Calculated properties

formula, space group, system, theory, theoretical band gap Eg [eV], experiment
LuO2, "C2/m, No. 12", -, HSE06 hybrid DFT, 5.9, -
SnCaSe2, "R-3m, No. 166", constrained to the SrSnSe2 lattice, WC, 0.9, -
Ti4C3N, "P4/mmm, No. 123", -, HSE12, 0.0, -
Ta2NbV3Mn6, Cmmm, +2% biaxial strain in the (010) plane, HSE06 hybrid DFT, 0.0, -
r-BN, R3m, at 4.5 GPa, TASK, 5.4, "BN (3-layer polytype, R3m) at ambient pressure: optical gap 5.95 eV (8 K, micro-photoluminescence)"
SnCa2Te3, "P-3m1, No. 164", -, DD-r2SCANH, 2.0, -
zinc-blende AlAs, F-43m, +2.4% shear strain between [001] and [110], DFT-LDA, 1.2, unstrained AlAs (F-43m): band gap 2.16 eV (298 K)
CdAg2I4, "P-42m, No. 111", -, rSCAN, 2.2, -